rhombohedral ZnPbF6 (R-3, #148)
functional: r2SCAN meta-GGA
volume per atom: 13.8 Å³ per atom
experiment: volume = 13.86 Å³/atom (diffraction)

rhombohedral CuNi4Ti4ScGe5 (R3m, #160)
functional: HSE06 hybrid DFT
volume per atom: 15.2 Å³ per atom

hexagonal TiMgCs3Br9 (P6322, #182)
functional: r2SCAN meta-GGA
volume per atom: 34.4 Å³ per atom

orthorhombic Pb4SrTe5 (Immm, #71)
functional: r2SCAN+rVV10
volume per atom: 34.8 Å³ per atom

Sn6Ge7Te10S3 (R3)
functional: r2SCAN+rVV10
volume per atom: 28.0 Å³ per atom

NiAs-type platinum monobismuthide
functional: r2SCAN+rVV10
volume per atom: 22.7 Å³ per atom
experiment: volume = 22.13 Å³/atom (diffraction)

trigonal Zn2BaSb2 (P-3m1, #164)
functional: r2SCAN meta-GGA
volume per atom: 29.1 Å³ per atom

DyCu4In3O8 (R-3m)
functional: r2SCAN+U
volume per atom: 14.1 Å³ per atom